Calculations on TaTiAl2 in P4/mmm (1/1 superlattice) with r²SCAN yield an average volume per atom of 16.3 Å³ per atom. Calculations on zinc-blende AlAs in F-43m with GFN1-xTB (tight binding) yield an average volume per atom of 21.7 Å³ per atom. Measurements on it find a volume of 22.67 Å³/atom (diffraction).